We ran PET-OMAD-S (machine-learned potential) on Pb4S3Se (Pm) (remark: doubtful) and found that its volume is 26.4 Å³ per atom.
We ran DFT (PBEsol) on rhombohedral BaAl2ZrO6 (R32) (remark: doubtful) and found that its hole mass (harmonic mean over directions) is 1.022 m_e.
When rhombohedral ordered ZnSe0.2Te0.8 (R3m) is calculated with DFT (r2SCAN), the mean electron effective mass is 0.14 electron masses.
We ran DFT (PBEsol) on orthorhombic SrPdGa3 (Cmcm) (+3% uniaxial strain along [100], other dimensions held) and found that its density of states within about 0.2 eV of the Fermi level is 0.311 states/eV per atom, its energy relative to the unstrained cell is 6.171 meV/atom and its uniaxial stress, positive in tension is 3.159 GPa.
We ran DFT (PBEsol) on monoclinic GeSi2N4 (P21/m) (-1.5% biaxial strain in the (001) plane) and found that its mean electron effective mass is 0.44 electron masses.
We ran GLLB-SC on InAl3P2As2 (Pmm2) and found that its mean electron effective mass is 0.31 electron masses.
When anatase-type ZrO2 (I41/amd) is calculated with HSE06@PBE, the calculated smallest direct gap is 6.125 eV. In experiments on ZrO2 (monoclinic, P21/c), the smallest direct gap is 5.3 eV (electron energy loss spectroscopy).
We ran AM05+U on monoclinic CuGaSSe (Cc) and found that its volume is 20.0 Å³ per atom.
When HfTi3Si8 (Pmm2) is calculated with PET-OMAD-S (machine-learned potential), the formation energy is -0.67 eV per atom.
We ran DFT (PBEsol) on orthorhombic In2AlAs2Sb (Imm2) (-3% uniaxial strain along [001]) and found that its energy relative to the unstrained cell is 3.628 meV/atom and its uniaxial stress, positive in tension is -1.326 GPa.
We ran GW (G₀W₀@PBE) on alpha-quartz SiO2 (P3121) (at 5 GPa) and found that its calculated smallest direct gap is 9.282 eV. When SiO2 (P42/mnm) at ambient pressure is measured, the optical gap is 8.75 eV (single crystal, 290 K, optical absorption threshold).
We ran PET-MAD-S 1.6+D3(BJ) (machine-learned potential) on rhombohedral ZnSiN2 (R3m) (+1.6% biaxial strain in the (0001) plane) and found that its lowest optical phonon at the zone centre (negative if imaginary) is 184.2 cm⁻¹.
We ran DFT (LDA) on monoclinic FeCr2Se4 (C2/m) (-1.5% biaxial strain in the (010) plane) and found that its density of states within about 0.2 eV of the Fermi level is 0.818 states/eV per atom, its energy relative to the unstrained cell is 5.158 meV/atom and its mean in-plane stress, positive in tension is -3.782 GPa.
When orthorhombic GaB7N7P (Imm2) is calculated with PBE+D3(BJ), the density of states within about 0.4 eV of the Fermi level is 0.064 states/eV per atom.
We ran hybrid DFT (HSE06) on trigonal Ga2AlAsSb2 (P3m1) and found that its calculated smallest direct gap is 0.920 eV.
We ran MACE-MPA-0 (machine-learned potential) on orthorhombic PdNi5Sn2 (Pmm2) (+4.5% shear strain between [100] and [010]) and found that its energy relative to the unstrained cell is 5.124 meV/atom and its shear stress is 2.665 GPa.
When A15 V3As (Pm-3n) is calculated with rSCAN, the calculated band gap is 0.00 eV. In experiments on it, the band gap is 0 eV (A15, a metal, no gap).
When orthorhombic ordered Sn0.75Ge0.25O2 (Pmmm) (-1.5% biaxial strain in the (001) plane) is calculated with DFT (PBEsol), the lattice constant a is 3.095 Å, the lattice constant b is 6.509 Å, the lattice constant c is 6.706 Å, the density is 6.843 g/cm³, the mean distance to the nearest neighbour is 1.976 Å and the shortest distance from Ge to its first shell of neighbours is 1.903 Å.
We ran hybrid DFT (HSE06) on rhombohedral ScLaO3 (R3c) and found that its calculated smallest direct gap is 6.000 eV. When ScLaO3 (Pnma) is measured, the band gap is 6.0 eV (onset of optical conductivity).
We ran PBE+U on monoclinic Sr2MnZn2F10 (C2/m) and found that its formation energy is -3.27 eV per atom.
When a sheet of CdF2 (+0.8% uniaxial strain along a shortest lattice vector) is calculated with DFT (PBE), the energy relative to the unstrained cell is 0.152 meV/atom and the uniaxial stress, positive in tension is 0.293 N/m.
When hexagonal Zr3Si3N8 (P-6) is calculated with DFT (PBEsol) (remark: doubtful), the density is 4.133 g/cm³.
We ran revPBE+D3(BJ) on carobbiite (KF) (+1% uniaxial strain along [001]) (remark: doubtful) and found that its hole mass (harmonic mean over directions) is 2.926 m_e.
When Mg2CdZn3Se6 (P3m1) (+1% biaxial strain in the (11-20) plane) is calculated with DFT (PBEsol), the calculated smallest direct gap is 0.961 eV.